Measurements on C (diamond, Fd-3m) at ambient pressure find a highest zone-centre phonon of 1332 cm⁻¹ (single crystal, Raman). According to PET-OMAD-S (machine-learned potential), diamond (C) (P = 9 GPa) (remark: without LO-TO splitting) has an ω_max(Γ) of 1301 1/cm.
According to DFT-PBEsol, NbAsP (space group Cm) has an aggregate shear-wave velocity V_S of 3.970 km s⁻¹ and a θ_D from elastic constants of 512.2 K.
According to DFT-PBEsol, Li2SiN2 (space group I4/mmm) has a lowest zone-center optical phonon frequency (negative if imaginary) of 217.7 1/cm, a ⟨ε_∞⟩ of 4.494 and a n_avg (long-wavelength limit, mean over directions) of 2.120.
According to LDA (VWN), ZnBeS2 (space group P3m1) has an effective mass of electrons of 0.46 m0.
At the DFT-r2SCAN level, ordered Sc0.5In0.5N (space group R3m) shows a hole conductivity effective mass (directional harmonic mean) of 0.935 m0.
According to DFT-r2SCAN, Al2AgTi (space group P-6m2) has a resistivity–mean free path product in the basal plane of 13.37 10⁻¹⁶ Ω m², a bulk resistivity × MFP, c direction of 40.64 10⁻¹⁶ Ω m², a Poisson's ratio (Voigt–Reuss–Hill average) of 0.256, a v_L (polycrystal) of 6.170 km s⁻¹, an aggregate shear-wave velocity V_S of 3.533 km s⁻¹ and a θ_D from elastic constants of 461.0 K.
In experiments on Cd0.5Zn0.5S0.5Se0.5 (wurtzite, P63mc), the band gap is 2.45 eV (film, 300 K, optical transmission). According to MS2, ordered Cd0.5Zn0.5S0.5Se0.5 (space group R3m) has a calculated direct band gap of 1.483 eV.
Experimentally, MgAu (Pm-3m) has a volume of 17.31 Å³/atom (diffraction). According to WC, B2 MgAu (space group Pm-3m) has a mean atomic volume of 17.5 A^3/atom.